CaO3 (space group Aea2); GGA-PBEsol; lowest optical phonon at the zone centre (negative if imaginary) 88.85 cm⁻¹; mean electronic relative permittivity 3.281; long-wavelength refractive index (mean over directions) 1.811
Cu2HgSnS2Se2 (space group Fmm2); MACE-MPA-0 (machine-learned potential); volume 23.7 Å³ per atom
Ti3MoCuNi (space group I4/mmm), biaxially strained by +2% in the (110) plane, cell otherwise fixed; r²SCAN; mean distance to the nearest neighbour 2.661 Å; shortest distance from Cu to its first shell of neighbours 2.671 Å; longest distance from Cu to its first shell of neighbours 3.195 Å
SrTi2C2 (space group I4/mmm); HSE; lowest optical phonon at the zone centre (negative if imaginary) 26.93 cm⁻¹
ordered Cd2Se0.5S0.5Po (space group I-4); DFT-LDA; bulk modulus 55 GPa
Ca2SiO4 (C2S) (space group Pbam); rigid-ion Morse (force field); volume 11.6 Å³ per atom; vs experimental value: Ca2SiO4 (P21/c): volume 12.32 Å³/atom (diffraction)
AgCu2Al4 (space group I4/mmm); MACE-MPA-0 (machine-learned potential); bulk modulus 88 GPa
Zr2TiNbGe2 (space group P-4m2); r²SCAN; volume 18.4 Å³ per atom
N2SeS2O2 (space group C2/c), pressurized to 1 GPa; DD-RSH-CAM; calculated smallest direct gap 3.144 eV
ordered In0.75Ga0.25Bi (space group P-4m2); r²SCAN; formation energy -0.06 eV per atom
normal spinel magnesium aluminum oxide, under biaxial strain of -1% in the (110) plane; GGA-PBEsol; volume 9.4 Å³ per atom; vs experimental value: unstrained MgAl2O4 (Fd-3m): volume 9.45 Å³/atom (diffraction)
In2Al3As3P2 (space group R3m), -1% biaxial strain in the (0001) plane; r²SCAN; energy relative to the unstrained cell 2.439 meV/atom; mean in-plane stress, positive in tension -1.651 GPa
Ti2PtNiSi2 (space group Pmn21); r²SCAN; formation energy -0.97 eV per atom
Ba4SiGeS4Se4 (space group Pm); r²SCAN; density 4.414 g/cm³; mean distance to the nearest neighbour 2.505 Å; lattice constant a 6.979 Å; lattice constant b 6.879 Å; lattice constant c 9.048 Å; β of the conventional cell 108.6 °
Hf2Mo (space group I4/mmm); HSE (remark: doubtful: it includes the strain energy of another functional's geometry); formation energy 0.05 eV per atom
MoSTe (space group C2/m), fixed HfSTe cell; PBEsol+SOC; magnetic moment 0.00 μB per atom
IrPdSi2 (space group Pmc21); r²SCAN; density of states within about 0.2 eV of the Fermi level 0.194 states/eV per atom
GeHfO4 (space group C2221); HSE; volume 25.1 Å³ per atom; vs experimental value: GeHfO4 (I41/a): volume 10.34 Å³/atom (diffraction)
Nb10SnPb (space group C2/m), -1.5% [100] uniaxial strain; PET-OMAD-S (machine-learned potential) (remark: without LO-TO splitting); highest zone-center phonon 238 cm⁻¹
B4PAs2Sb (space group Pmm2), -0.5% biaxial strain in the (100) plane; r²SCAN; lowest optical phonon at the zone centre (negative if imaginary) 126.1 cm⁻¹; mean lattice thermal conductivity at 300 K 223.7 W/(m K); mean lattice thermal conductivity at 300 K with a single isotope of each element 264.8 W/(m K)
RbZnSb (space group P-6m2); GGA-PBEsol; formation energy -0.35 eV per atom
Bi4Te4SeS (space group P2/m); vdW-DF2; lowest optical phonon at the zone centre (negative if imaginary) 28.47 cm⁻¹
TaRhPdAg (space group Pmmm); HSE12 (remark: without LO-TO splitting); highest zone-center phonon 233 cm⁻¹
Y2PBi (space group P4/nmm); PET-MAD-S 1.6 (machine-learned potential) (remark: doubtful: the cell is unstable against strain in DFT); elastic constant C11 -1379 GPa; elastic constant C12 1496 GPa; elastic constant C13 25.03 GPa; elastic constant C33 71.44 GPa; elastic constant C44 6.64 GPa